[r²SCAN] tetragonal YCo9Si2 (#141): maximum on-site magnetic moment = 1.60 μ_B, saturation magnetic polarisation Js = 1.02 T, absolute DOS spin polarization at EF = 38 %, energy of the lowest non-ferromagnetic order relative to the ferromagnetic state = 66 meV per magnetic atom
[r²SCAN] tetragonal Sc2Mg2Ti (#139): maximum on-site magnetic moment = 1.10 μ_B, saturation magnetic polarisation Js = 0.00 T, absolute DOS spin polarization at EF = 0.00 %, energy of the lowest non-ferromagnetic order relative to the ferromagnetic state = -107 meV per magnetic atom
[r²SCAN+U] triclinic Cu3Mo2O8(OH)2 (#2) (remark: the magnetic order is undecided): maximum on-site magnetic moment = 0.75 μ_B, saturation magnetic polarisation Js = 0.17 T, energy of the lowest non-ferromagnetic order relative to the ferromagnetic state = 0.0 meV per magnetic atom
[r²SCAN] tetragonal Fe5Co4 (#139): maximum on-site magnetic moment = 3.09 μ_B, saturation magnetic polarisation Js = 2.48 T, absolute DOS spin polarization at EF = 20 %, energy of the lowest non-ferromagnetic order relative to the ferromagnetic state = 101 meV per magnetic atom
[r²SCAN] rhombohedral Ba3NiO4 (#161) (remark: the magnetic order is undecided): maximum on-site magnetic moment = 1.37 μ_B, saturation magnetic polarisation Js = 0.16 T, energy of the lowest non-ferromagnetic order relative to the ferromagnetic state = -1 meV per magnetic atom
[r²SCAN+U] monoclinic Cu5(SeO3)4Cl2 (#14): maximum on-site magnetic moment = 0.73 μ_B, saturation magnetic polarisation Js = 0.00 T, energy of the lowest non-ferromagnetic order relative to the ferromagnetic state = -15 meV per magnetic atom
[r²SCAN+U] monoclinic Ca5VO6 (#12): maximum on-site magnetic moment = 2.30 μ_B, saturation magnetic polarisation Js = 0.00 T, energy of the lowest non-ferromagnetic order relative to the ferromagnetic state = -6 meV per magnetic atom
[r²SCANh] Mo2O3 (R-3c): maximum on-site magnetic moment = 0.96 μ_B, saturation magnetic polarisation Js = 0.00 T
[r²SCAN] tetragonal NdFe2P2 (#139) (remark: 4f moments left out): maximum on-site magnetic moment = 2.27 μ_B, saturation magnetic polarisation Js = 0.00 T, absolute DOS spin polarization at EF = 0.00 %, energy of the lowest non-ferromagnetic order relative to the ferromagnetic state = -48 meV per magnetic atom
[r²SCAN] Th3P4-type Ce3S4: maximum on-site magnetic moment = 1.16 μ_B, saturation magnetic polarisation Js = 0.28 T, absolute DOS spin polarization at EF = 95 %, energy of the lowest non-ferromagnetic order relative to the ferromagnetic state = 24 meV per magnetic atom
[r²SCAN] Fe2Si (P-3m1): maximum on-site magnetic moment = 2.83 μ_B, saturation magnetic polarisation Js = 0.00 T, absolute DOS spin polarization at EF = 0.00 %, energy of the lowest non-ferromagnetic order relative to the ferromagnetic state = -27 meV per magnetic atom
[r²SCAN] Nd2Ga2Ge (Cmcm) (remark: 4f moments left out; the magnetic order is undecided): maximum on-site magnetic moment = 0.15 μ_B, saturation magnetic polarisation Js = 0.00 T, absolute DOS spin polarization at EF = 0.00 %, energy of the lowest non-ferromagnetic order relative to the ferromagnetic state = 0.0 meV per magnetic atom
[r²SCAN+U] orthorhombic GdY3V4O16 (#21) (remark: the magnetic order is undecided): maximum on-site magnetic moment = 6.88 μ_B, saturation magnetic polarisation Js = 0.25 T, energy of the lowest non-ferromagnetic order relative to the ferromagnetic state = 0.0 meV per magnetic atom
[r²SCAN] CsCr2Se4 (P2/m) (remark: the magnetic order is undecided): maximum on-site magnetic moment = 2.85 μ_B, saturation magnetic polarisation Js = 0.31 T, absolute DOS spin polarization at EF = 66 %, energy of the lowest non-ferromagnetic order relative to the ferromagnetic state = 1 meV per magnetic atom
[r²SCAN+rVV10] hexagonal SrNi3S3 (#176) (remark: the magnetic order is undecided): maximum on-site magnetic moment = 0.68 μ_B, saturation magnetic polarisation Js = 0.00 T, absolute DOS spin polarization at EF = 0.00 %, energy of the lowest non-ferromagnetic order relative to the ferromagnetic state = -36 meV per magnetic atom
[HSE06] monoclinic La5Os2O12 (#12): maximum on-site magnetic moment = 0.74 μ_B, saturation magnetic polarisation Js = 0.00 T, energy of the lowest non-ferromagnetic order relative to the ferromagnetic state = -22 meV per magnetic atom
[r²SCAN] hexagonal antiperovskite LiBa3N (remark: the magnetic order is undecided): maximum on-site magnetic moment = 0.11 μ_B, saturation magnetic polarisation Js = 0.03 T, absolute DOS spin polarization at EF = 18 %
[r²SCAN] orthorhombic Sr3Ni7N4 (#71): maximum on-site magnetic moment = 0.53 μ_B, saturation magnetic polarisation Js = 0.00 T, absolute DOS spin polarization at EF = 0.00 %, energy of the lowest non-ferromagnetic order relative to the ferromagnetic state = -9 meV per magnetic atom
[r²SCAN+U] NiHfF6 (R-3): maximum on-site magnetic moment = 1.77 μ_B, saturation magnetic polarisation Js = 0.00 T, energy of the lowest non-ferromagnetic order relative to the ferromagnetic state = -1 meV per magnetic atom
[r²SCAN+rVV10] Rb4As3 (Cmcm): maximum on-site magnetic moment = 0.12 μ_B, saturation magnetic polarisation Js = 0.00 T, energy of the lowest non-ferromagnetic order relative to the ferromagnetic state = -13 meV per magnetic atom
[r²SCAN] rhombohedral Ca3BiO6 (#148): maximum on-site magnetic moment = 0.17 μ_B, saturation magnetic polarisation Js = 0.08 T, absolute DOS spin polarization at EF = 100 %, energy of the lowest non-ferromagnetic order relative to the ferromagnetic state = 11 meV per magnetic atom
[r²SCAN] rhombohedral Mo12Co17 (#160) (remark: the magnetic order is undecided): maximum on-site magnetic moment = 2.15 μ_B, saturation magnetic polarisation Js = 0.62 T, absolute DOS spin polarization at EF = 46 %, energy of the lowest non-ferromagnetic order relative to the ferromagnetic state = -11 meV per magnetic atom
[r²SCAN+rVV10] Mn3FeGe2 (Amm2): maximum on-site magnetic moment = 3.58 μ_B, saturation magnetic polarisation Js = 0.00 T, absolute DOS spin polarization at EF = 0.00 %, energy of the lowest non-ferromagnetic order relative to the ferromagnetic state = -28 meV per magnetic atom
[r²SCAN] L21 Co2FeSn: maximum on-site magnetic moment = 3.19 μ_B, saturation magnetic polarisation Js = 1.32 T, absolute DOS spin polarization at EF = 100 %, energy of the lowest non-ferromagnetic order relative to the ferromagnetic state = 153 meV per magnetic atom [lab value: Co2FeSn (Fm-3m): saturation moment per atom 1.295 μB (film, 5 K, magnetometry)]